Cu2PbGeS4 in I-4, +2.4% biaxial strain in the (001) plane | r²SCAN | cell volume per atom: 22.0 Å^3/atom
AuCu3-type LaSn3, ε_[001] = +1.5%, uniaxial | LDA | cell volume per atom: 26.2 Å^3/atom [experiment: unstrained LaSn3 (Pm-3m): volume 27.17 Å³/atom (diffraction)]